DFT results

| Compound | Space group | Case | Method | Average volume per atom [Å3/atom] | experiment |
|---|---|---|---|---|---|
| ordered Cd0.5Mg0.5S | Pmn21 | -1.2% uniaxial strain along [001] | PBEsol | 23.5 | - |
| ordered InP0.75Sb0.25 | R3m | - | PET-OMat-S (machine-learned potential) | 28.8 | - |
| platinic oxide | R-3m | - | r2SCAN+D3(BJ) | 11.9 | - |
| VNiP2 | P63/mmc | - | HSE06 | 12.5 | - |
| SnInAgTa | Pmmm | - | OFR2 | 19.3 | - |
| TiCu3LiTe4 | P-43m | - | r2SCAN+SOC | 25.1 | - |
| AlPd | R-3m | - | LDA | 13.8 | - |
| rock-salt tantalum(IV) carbide | Fm-3m | - | N12 | 10.7 | volume 11.04 Å³/atom (diffraction) |
| InScYMg | F-43m | - | rev-vdW-DF2 | 24.4 | - |
| AuCs2As | Cmcm | +1.5% biaxial strain in the (001) plane | PBEsol | 35.5 | - |
| Zn2CuNiAu2Ti2 | P-4m2 | - | r2SCAN | 14.5 | - |
| Ta2ZrCN2 | Pm | - | MACE-MPA-0 (machine-learned potential) | 12.3 | - |
| delafossite silver aluminium oxide | R-3m | - | LDA | 10.6 | AgAlO2 (P63/mmc): volume 11.09 Å³/atom (diffraction) |
| CuPt7Ge2 | Cm | - | r2SCAN | 15.8 | - |
| Sr2NbO4 | I4/mmm | +1% uniaxial strain along [110] | PBEsol | 14.4 | - |
| CaClI | C2/m | at 0.5 GPa | HSE06+D3 | 34.4 | - |